We ran optB86b-vdW on CoPt2Si6 in Immm (remark: doubtful: it includes the strain energy of another functional's geometry) and found that its formation energy is -0.43 eV/atom. We ran DFT-PBE on ferroelectric sodium nitrite (uniaxial [010] strain of +1%) and found that its low-frequency dielectric constant is 5.4. Measurements on unstrained NaNO2 (Imm2) find a static permittivity of 8. When manganese mononitride (MnN) in I-4m2 ((001) in-plane biaxial strain of +0.75%) is calculated with PET-OMat-S (machine-learned potential), the cell volume per atom is 10.0 A^3/atom. We ran DFT-r2SCAN on In6Se7 in P21/m (remark: doubtful: it includes the strain energy of another functional's geometry) and found that its formation energy is -0.63 eV/atom. We ran rigid-ion Morse (force field) on Ba2ZrTiO6 in Pmm2 ((001) in-plane biaxial strain of -0.75%) (remark: doubtful) and found that its cell volume per atom is 13.7 A^3/atom. We ran LAK on Ti4VC5 in R-3m (remark: doubtful: it includes the strain energy of another functional's geometry) and found that its formation energy is -0.87 eV/atom. When an isolated sheet of ordered GeS1.5Se0.5 is calculated with DFT-r2SCAN (remark: doubtful), the E_vac − E_VBM is 6.07 eV. When ScCdInO4 in R3m is calculated with DFT (LDA), the directionally averaged hole effective mass (harmonic mean) is 2.002 m₀, the G_VRH is 37.98 GPa, the aggregate Young's modulus Y (VRH) is 105.6 GPa, the elastic stiffness constant C11 is 227.8 GPa and the elastic stiffness constant C12 is 152.3 GPa. We ran DFT-r2SCAN on zinc germanium nitride (ZnGeN2) in Ima2 (P = 10 GPa) and found that its cell volume per atom is 11.9 A^3/atom. In the lab, ZnGeN2 (Pna21) at ambient pressure shows a volume of 11.40 Å³/atom (diffraction). When Au3Bi in Pmmn is calculated with PET-MAD-S 1.6 (machine-learned potential) (remark: doubtful: it relaxed to a cell whose proportions differ from the given one's by over 8%), the formation energy is 0.04 eV/atom. We ran DFT-PBE on Cd4Hg2SSe5 in P3m1 (remark: without LO-TO splitting) and found that its highest-frequency Γ mode without LO–TO splitting is 243 cm⁻¹. We ran DFT-PBE on GeSi2C2 in Imm2 (remark: doubtful: it includes the strain energy of another functional's geometry) and found that its formation energy is 0.56 eV/atom. When KTi2CP in P4mm is calculated with MACE-MPA-0 (machine-learned potential), the K_0 is 49 GPa. When AlBiO4 in P-421m (in the unit cell of AlNbO4) is calculated with BLYP, the calculated band gap E_g is 0.90 eV. When GeBi3SbSe7 in P3m1 is calculated with HSE03 (remark: doubtful: the step to a band edge, which was taken from another method's bands, may not hold here), the calculated band gap E_g is 0.42 eV. When ZrTi3O8 in Cm is calculated with rigid-ion Morse (force field), the cell volume per atom is 12.9 A^3/atom. When α-sodium disulfide in P-62m (+2.4% (0001) biaxial strain, out-of-plane dimension fixed) is calculated with DFT-PBEsol, the directionally averaged hole effective mass (harmonic mean) is 1.081 m₀. When an isolated sheet of MoSeTe (in-plane ε_xx = ε_yy = -1.5%) is calculated with DFT-PBEsol (remark: doubtful), the electron work function is 4.75 eV. We ran PET-OMAD-S (machine-learned potential) on Na2Au2TeSe in Amm2 (remark: doubtful) and found that its formation energy is -0.46 eV/atom. We ran DFT-PBE on Ca2OBr2 in Cmmm and found that its cell volume per atom is 24.1 A^3/atom. When Ba3HfTi2O9 in Amm2 is calculated with SevenNet-l3i5+D3(BJ) (machine-learned potential), the K_0 is 128 GPa. We ran LAK on HfWO5 in Pc (+4.5% shear deformation between [010] and [100]) and found that its calculated minimum direct band gap is 1.388 eV. We ran DFT-PBEsol on MnIr3 in Cmcm ((001) in-plane biaxial strain of +1%) and found that its mean density of states in a window of roughly ±0.4 eV centred on E_F is 0.962 states/eV per atom, its highest spin magnetic moment among all atomic sites is 2.114 μ_B, its strain energy E_s is 5.264 meV per atom and its half-trace of the in-plane stress tensor (compression negative) is 6.180 GPa. We ran RPBE on NbW in P21/m and found that its mean density of states in a window of roughly ±0.2 eV centred on E_F is 0.655 states/eV per atom. When Ni3Fe in R-3m is calculated with DFT-PBEsol, the a is 2.460 Å, the unit-cell edge length c is 24.18 Å, the ρ is 9.117 g/cm^3, the mean NN distance is 2.460 Å, the shortest Fe–neighbor distance in the first coordination shell is 2.460 Å and the maximum first-shell Fe–neighbour separation r_max is 2.463 Å. When an isolated sheet of SnGeBi4Se8 (in-plane ε_xx = ε_yy = +1.2%) is calculated with DFT-r2SCAN, the mean NN distance is 2.833 Å, the thickness excluding van der Waals radii is 10.77 Å, the shortest Bi–neighbor distance in the first coordination shell is 2.849 Å and the maximum first-shell Bi–neighbour separation r_max is 3.102 Å. We ran PBE+D3(BJ) on SnHfNb2S8 in P3m1 and found that its formation energy is -1.09 eV/atom. We ran DFT-PBE on LiPrTl2 in R-3m (remark: doubtful) and found that its mean density of states in a window of roughly ±0.4 eV centred on E_F is 1.337 states/eV per atom. We ran DFT-PBEsol on Gd2O2Se in P-3m1 and found that its highest spin magnetic moment among all atomic sites is 6.781 μ_B. When ordered In0.5Ga0.5P in P3m1 is calculated with MACE-MPA-0 (machine-learned potential), the cell volume per atom is 23.9 A^3/atom. We ran DFT-PBE on Ruddlesden–Popper Sr4V3O10 ((001) in-plane biaxial strain of -0.5%) and found that its a is 3.831 Å, its unit-cell edge length c is 28.35 Å, its ρ is 5.293 g/cm^3, its mean NN distance is 2.093 Å, its shortest O–neighbor distance in the first coordination shell is 1.916 Å and its maximum first-shell O–neighbour separation r_max is 1.992 Å. When alpha-iron(III) oxide in R-3c (spin-polarized, FM) is calculated with DFT-r2SCAN, the cell volume per atom is 10.3 A^3/atom. Measurements on Fe2O3 (R-3c) find a volume of 10.09 Å³/atom (diffraction).